- BaBiSe3 in C2/m: hybrid DFT (HSE06) theoretical direct gap Eg,dir 1.534 eV
- rhombohedral Ba6MgZnO8 in R32, no. 155: SG4 (remark: without LO-TO splitting) top zone-centre optical mode 638 cm^-1
- Ag2TlBiCl6 in R3, +2% biaxial strain in the (0001) plane: DFT-PBEsol theoretical direct gap Eg,dir 2.493 eV
- zincblende gallium(III) antimonide in F-43m, no. 216, (111)-plane biaxial strain: +0.8%: DFT-PBEsol (remark: without LO-TO splitting) top zone-centre optical mode 218 cm^-1 [experimental value: unstrained GaSb (zinc blende, F-43m): highest zone-centre phonon 225.6 cm⁻¹ (Raman scattering)]
- In2Ga2P2SbAs in P2: DFT-PBEsol incompressibility 62 GPa
- tetragonal Ti4PtZn in P4/mmm, no. 123: hybrid DFT (HSE06) (remark: doubtful: it includes the strain energy of another functional's geometry) formation energy -0.48 eV/atom
- tetragonal AlNiPt2 in P4/mmm, no. 123: DFT (r2SCAN) cell volume per atom 13.5 Å³/atom
- D022 TaPd3 in I4/mmm, +3% biaxial strain in the (001) plane: DFT-PBEsol N(E) within ~0.2 eV of EF 0.389 states/eV per atom, mean magnitude of the group velocity on the Fermi surface 5.021 10⁵ m/s, strain energy 25.62 meV/atom, avg. in-plane stress (+ = tension) 8.428 GPa
- triclinic TaV2Ru3Co3Pt3 in P-1, no. 2: HSEsol theoretical energy band gap 0.00 eV
- rhombohedral Ga5Al2SbAs6 in R3m, no. 160: HISS+SOC theoretical direct gap Eg,dir 0.699 eV, orientationally averaged effective hole mass (harmonic average) 0.196 m₀
- Ba2Sr2Cd4Si3Ge in I4mm: PET-OMAD-S (machine-learned potential) frequency of the lowest Γ-point optical mode (negative values denote imaginary frequencies) 63.27 cm^-1
- trigonal LuGa4AlP6 in P3m1, no. 156: r2SCAN+SOC orientationally averaged effective hole mass (harmonic average) 0.369 m₀
- orthorhombic HgZn3SeS3 in Pmm2, no. 25: hybrid DFT (HSE06) cell volume per atom 22.1 Å³/atom
- tetragonal Hf2Zr2C in P4/mmm, no. 123: DFT-PBEsol (remark: without LO-TO splitting) top zone-centre optical mode 517 cm^-1
- A15 V3Al, -0.75% uniaxial strain parallel to [110]: DFT-PBEsol cell volume per atom 13.4 Å³/atom
- Mg6CdO7 in R-3m: DFT-PBEsol frequency of the lowest Γ-point optical mode (negative values denote imaginary frequencies) 77.12 cm^-1, relative permittivity εr (electronic contribution, averaged over directions) 3.591, average lattice thermal conductivity at 300 K 13.82 W/(m·K), phonon thermal conductivity κph in the plane normal to c at 300 K 17.01 W/(m·K), κL along the c axis at 300 K 7.462 W/(m·K), average lattice thermal conductivity of the isotopically pure crystal at 300 K 14.60 W/(m·K)
- In5NP4 in R3m, -3% uniaxial strain along [0001]: HISS theoretical energy band gap 0.52 eV
- monoclinic ZrO2 in P21/c: DD-r2SCANH theoretical energy band gap 5.94 eV [experimental value: band gap 5.5 eV]
- orthorhombic Nb5Pb in Cmmm, no. 65: r2SCAN+SOC cell volume per atom 18.8 Å³/atom
- trigonal ZrNbTiN3 in P-3m1, no. 164: MS-PBEl cell volume per atom 10.8 Å³/atom
- hexagonal In2O3 (indium sesquioxide) in P63/mmc, no. 194: DFT-PBEsol cell volume per atom 13.5 Å³/atom [experimental value: In2O3 (R-3c): volume 12.61 Å³/atom (diffraction)]
- tetragonal BaSiN2 in I-42d, no. 122, (110)-plane biaxial strain: +2.4%: SCAN cell volume per atom 14.6 Å³/atom [experimental value: unstrained BaSiN2 (Cmce): volume 15.09 Å³/atom (150 K, diffraction)]
- orthorhombic BaZnO2 (barium zinc oxide) in Cmcm, no. 63: DFT-PBEsol cell volume per atom 15.1 Å³/atom [experimental value: BaZnO2 (P3121): volume 17.00 Å³/atom (diffraction)]
- cubic HfNbF6 in Fm-3m, no. 225: SCAN (remark: doubtful: a missing or small moment may come from starting with too little spin, or none) theoretical energy band gap 0.00 eV
- monoclinic CaLaMg4As4 in C2/m, no. 12: optPBE-vdW N(E) within ~0.4 eV of EF 0.307 states/eV per atom, enthalpy of mixing ΔH_mix from the P-3m1 end members CaMg2As2 and LaMg2As2 16.23 meV/atom
- orthorhombic B4P2AsSb in Pmm2, no. 25, pressure: 15 GPa: AM05 theoretical energy band gap 0.49 eV
- monoclinic In2Ga2PSbAs2 in Pm, no. 6: DFT (r2SCAN) formation energy -0.33 eV/atom
- Mg4Hg2Se4TeS in Cm: DFT (r2SCAN) mean distance between the magnesium site and the 4 closest atoms 2.599 Å
- trigonal AgRhS2 in P-3m1, no. 164: RPA@r2SCAN formation energy -0.41 eV/atom
- trigonal Sc6O in P-31m, no. 162, -4.5% uniaxial strain parallel to [0001]: r2SCAN-L N(E) within ~0.2 eV of EF 1.389 states/eV per atom, strain energy 17.59 meV/atom, uniaxial tensile stress (negative in compression) -5.763 GPa
- tetragonal ZrTiPt2Cu2In2 in P-4m2, no. 115: hybrid DFT (HSE06) N(E) within ~0.2 eV of EF 0.240 states/eV per atom, Hill-averaged shear modulus GH 39.62 GPa, VRH Young's modulus 109.6 GPa, elastic modulus C11 248.2 GPa, elastic modulus C12 73.13 GPa, elastic modulus C13 145.0 GPa
- MgZnO2 in R3m, +1% biaxial strain in the (0001) plane: DFT-PBEsol strain energy 1.711 meV/atom, avg. in-plane stress (+ = tension) 2.502 GPa